Calculated properties

| compound | symmetry | case | experiment | functional | calculated Eg [eV] |
|---|---|---|---|---|---|
| Al2 Os1 | Pnma | - | - | HSE12 | 0.00 |
| Co2 P2 Ti1 | P-3m1 | - | - | r²SCAN | 0.00 |
| Mo2 Nb3 Ta1 Ti1 | R3m | 1/1 superlattice | - | HSE | 0.00 |
| CdI2-type SiS2 | - | - | - | HSE06+D3 | 2.26 |
| Bi1 Sb1 Sc2 | P3m1 | 2/2 superlattice | - | HSE | 0.00 |
| Cu2 Pd3 | R-3m | - | - | HISS | 0.00 |
| Mo2 Re2 Ta1 Ti1 | Imm2 | 1/1 superlattice | - | TM | 0.00 |
| α-PtO2 | P-3m1 | - | PtO2 (P-3m1): band gap = 1.8 eV (nanostructure, quoted from Jin et al.) | HSE | 2.94 |